[DFT-PBEsol] melilite-type CoBa₂Si₂O₇, under +3% shear between [110] and [001]: highest spin magnetic moment among all atomic sites = 2.541 μB, energy relative to the unstrained structure = 1.786 meV atom⁻¹, shear stress = 1.256 GPa
[DFT (LDA)] VHfO₄ [P2₁], moments aligned ferromagnetically: highest spin magnetic moment among all atomic sites = 0.945 μB
[PBE+U] Mn₃CaO₇ [R-3]: highest spin magnetic moment among all atomic sites = 3.160 μB
[rev-vdW-DF2] BiMnTe₃ [C2/m], under +1.5% shear between [001] and [010]: highest spin magnetic moment among all atomic sites = 2.919 μB, energy relative to the unstrained structure = 0.008 meV atom⁻¹, shear stress = 0.002 GPa
[DFT-r2SCAN] ilmenite-type manganese metastannate [R-3]: highest spin magnetic moment among all atomic sites = 4.530 μB
[DFT-PBE] MnZrSi [Pmc2₁]: highest spin magnetic moment among all atomic sites = 2.090 μB
[DFT-r2SCAN] MnLi₂N₂ [P-3m1], +0.75% strain applied along the [1-100] axis: highest spin magnetic moment among all atomic sites = 2.687 μB, energy relative to the unstrained structure = 0.470 meV atom⁻¹, uniaxial stress (tension positive) = 2.408 GPa
[PBE+U] Ir₆Eu₆P₁₇ [I-43m]: highest spin magnetic moment among all atomic sites = 6.680 μB
[DFT-r2SCAN] rutile molybdenum dioxide, +3.6% strain applied along the [001] axis: highest spin magnetic moment among all atomic sites = 1.871 μB
[PBE+U] Ba4CoNbO8 [Cmmm]: highest spin magnetic moment among all atomic sites = 3.060 μB
[DFT-r2SCAN] Nb₂Zn₂Co₂O₉ [P-3c1]: highest spin magnetic moment among all atomic sites = 2.670 μB
[PBE+U] CrPt₂LiO₄ [P4/nmm]: highest spin magnetic moment among all atomic sites = 3.500 μB
[DFT-PBE] SnFeBa₂O₆ [P4/mmm], -0.75% strain applied along the [001] axis: highest spin magnetic moment among all atomic sites = 3.124 μB
[DFT-PBEsol] MnBaSb₂ [I4/mmm], -2.4% (100) biaxial strain: highest spin magnetic moment among all atomic sites = 3.568 μB, energy relative to the unstrained structure = 8.299 meV atom⁻¹, half-trace of the in-plane stress tensor (compression negative) = -1.989 GPa [lab value: MnBaSb2 (I4/mmm): ordered moment 3.95 μB (for Mn, at 4 K, by neutron diffraction, on a single crystal)]
[DFT-PBE] NiZr₃Si₃ [C2/m]: highest spin magnetic moment among all atomic sites = 0.000 μB
[PBE+U] MnSeO₄ (manganese selenate) [Cmcm], ↑↓↑↓ spin stacking of (001) planes: highest spin magnetic moment among all atomic sites = 4.082 μB [lab value: MnSeO4 (α, NiSO4 type, Cmcm): ordered moment 4.76 μB (for Mn, 5 K, neutron diffraction)]
[DFT-r2SCAN] KRb3Ni2O4 [Amm2]: highest spin magnetic moment among all atomic sites = 1.280 μB
[DFT-PBEsol] TiCrI6 [R3]: highest spin magnetic moment among all atomic sites = 3.208 μB
[DFT (LDA)] CdMnSe2 [P3m1]: highest spin magnetic moment among all atomic sites = 4.701 μB
[PBE+U] Co₂SrK₂F₈ [R-3m]: highest spin magnetic moment among all atomic sites = 2.750 μB
[DFT-HSE06] CrVBr₆, isolated sheet, using the VCrCl₆ cell parameters: highest spin magnetic moment among all atomic sites = 3.064 μB
[DFT-PBE] V₄Si₃Sb₅ [P-4m2]: highest spin magnetic moment among all atomic sites = 0.000 μB
[LDA+U] VTiO₄ [Pc], +1% strain applied along the [001] axis: highest spin magnetic moment among all atomic sites = 1.011 μB
[PBE+U] Mn2Nb2O7 [Fd-3m]: highest spin magnetic moment among all atomic sites = 4.670 μB